Simulation summary

According to GGA-PBEsol, monoclinic PbCd4TeSe4 [Cm] has a maximum zone-centre phonon frequency ω_max of the modelled cell of 186.9 cm-1 and a mixing energy relative to PbCd4Te5 and PbCd4Se5 in the Imm2 structure of 1.20 meV atom⁻¹. According to LDA, trigonal Ti2CN4 [P-3m1] has a V/N of 10.1 Å³/atom. At the DD-r2SCANH level, cubic KBaP [F-43m] shows a theoretical direct band gap of 2.350 eV. At the MACE-MPA-0 (machine-learned potential) level, tetragonal La3O4Br [P4/mmm] shows a G_VRH of 14.60 GPa, an aggregate Young's modulus Y (VRH) of 40.08 GPa, an elastic stiffness constant C11 of 138.1 GPa, an elastic stiffness constant C12 of 47.63 GPa, an elastic stiffness constant C13 of 14.91 GPa and an elastic stiffness constant C33 of 73.80 GPa. According to PET-MAD-S 1.6 (machine-learned potential), orthorhombic K2Li4BiAs [Pmm2] (remark: without LO-TO splitting) has a top zone-centre optical mode of 424 cm-1. According to HSE, monoclinic MgCd2PbSSe3 [Pm] has a lowest zone-center optical phonon frequency (negative if imaginary) of 31.54 cm-1. At the GGA-PBEsol level, triclinic SnPbGe2Si8 [P1] shows an E_f of 0.12 eV per atom. According to r²SCAN, tetragonal AgHg2AlSe4 [I-42m] has a lowest zone-center optical phonon frequency (negative if imaginary) of 19.21 cm-1. According to r2SCAN+rVV10, orthorhombic GeTe (germanium telluride) [Cmcm] (remark: doubtful: two programs disagree under rev-vdW-DF2) has a unit cell dimension b of 14.73 Å. At the HISS+SOC level, tetragonal SrCaSe6 [P-4] shows a theoretical bandgap energy of 2.30 eV. As measured, BaZnO2 (P3121) has a volume of 16.84 Å³/atom (diffraction). At the rigid-ion Morse (force field) level, orthorhombic BaZnO2 (barium zincate) [Cmcm] shows a V/N of 15.5 Å³/atom. At the SevenNet-0 (machine-learned potential) level, trigonal Sn2Ge9Pb [P3m1] (remark: without LO-TO splitting) shows a top zone-centre optical mode of 205 cm-1. At the r²SCAN level, tetragonal BeCu2 [I4/mmm] (on the lattice of BeAu2) shows a mean nearest-neighbour (NN) spacing of 2.519 Å and a Cu-site bond length averaged over the 4 nearest neighbours of 2.519 Å. At the r2SCAN+SOC level, Ba2MgAu [Amm2] shows an E_f of -0.40 eV per atom. At the HSE level, tetragonal Sb3Al2N5 [I-4m2] (on the lattice of In3Al2N5) shows a lowest zone-center optical phonon frequency (negative if imaginary) of -217.3 cm-1. At the HSEsol level, rhombohedral Y2OH4 [R-3m] shows a bulk modulus B of 116 GPa.